Computed values

At the DFT (PBEsol) level, neutral antisite Sn on the Fe sublattice (Sn_Fe) in Fe3Sn7 (space group #229) (40-atom cell, Fe-rich) shows a formation energy of 0.79 eV.
According to r²SCAN+rVV10, In incorporated on the Mg sublattice (In_Mg) in MgYAu2 (space group #194) (1 in 8) has a substitution energy of 0.04 eV.
At the HSE06 hybrid DFT level, the (110) surface of MgSnN2 (space group I-42d) (8.5 Å film) shows a calculated smallest direct gap of 1.835 eV. Measurements on bulk MgSnN2 (alloy, Fm-3m) find a band gap of 2.3 eV.
According to r²SCAN+rVV10, Sn substituting for Ta in NiTa2O6 (space group P42/mnm) (1 in 8) has a substitution energy of 5.91 eV.
At the DFT (PBEsol) level, CrPd3Cu3 (space group #176) (remark: not the ground state) shows a magnetic moment of 0.50 μB/atom.
At the DFT (PBEsol) level, NaLiTa2S4 (space group #164) shows an elastic constant C13 of 41.91 GPa, an elastic constant C33 of 141.2 GPa, an elastic constant C44 of 48.34 GPa, a Poisson's ratio (Hill average) of 0.225, a longitudinal speed of sound in a polycrystal of 5.045 km/s and a transverse speed of sound in a polycrystal of 3.004 km/s.
At the DFT (PBEsol) level, a neutral missing Al atom (v_Al) in Sc2Mn3Al (space group #166) (24-atom cell) shows a density of states within about 0.4 eV of the Fermi level of 1.024 states/eV per atom.
According to AM05, a neutral Cd-on-Ba antisite in Ba2CdH6 (space group I4/mmm) (36-atom cell, from the pure elements) (remark: doubtful: it includes the strain energy of another functional's geometry) has a formation energy of 2.60 eV.
According to r2SCAN meta-GGA, a neutral missing Zn atom (v_Zn) (site 1 of 3) in Hg2Zn3S3Se2 (space group #160) (40-atom cell) has a mean outward shift of the defect site's first shell of neighbours of -0.080 Å and a largest shift of a host atom of 0.274 Å.
According to r2SCAN meta-GGA, Zr6NbC7 (space group R-3m) has a lattice constant a of 3.306 Å and a lattice constant c of 56.73 Å.
At the r2SCAN meta-GGA level, In substituting for Ge in post-perovskite MgGeO3 (space group Cmcm) (25% In) shows a lattice constant a of 2.917 Å, a lattice constant b of 9.644 Å, a lattice constant c of 7.091 Å, a mean distance from the doped site to its 6 nearest neighbours of 2.138 Å and a change in volume per atom of 9.442 %.
At the DFT (PBEsol) level, a (11-20)-oriented surface of ordered ZrSb0.5P0.5 (space group #194) (7.6 Å film) shows a surface energy of 1.73 J/m2.